Calculated properties

Crystal & Symmetry & System & Method & V/N [Å³ per atom] & observed \\
\hline
rhombohedral BaPdCdGa & R3m & uniaxially strained by +1% along [0001] & DFT-PBEsol & 25.7 & - \\
hexagonal CaAl & P6$_3$/mmc & - & DFT (r2SCAN) & 31.8 & - \\
hexagonal NaAlAsH & P6$_3$mc & uniaxially strained by -1% along [11-20] & PET-OMAD-S (machine-learned potential) & 18.4 & - \\
tetragonal LiCu$_2$AsS$_4$ & I-42m & - & hybrid DFT (HSE06) & 19.1 & - \\
V2In & I4/mmm & - & DFT (r2SCAN) & 15.9 & - \\
Ca4GeSe5 & I4 & - & DFT (r2SCAN) & 25.8 & - \\
hexagonal BP (boron phosphide) & P-6m2 & uniaxially strained by -3% along [1-100] & DFT (LDA) & 15.2 & unstrained BP (F-43m): volume 11.68 Å³/atom (diffraction) \\
HgBeMg2Te4 & No. 111 & - & DFT (r2SCAN) & 31.1 & - \\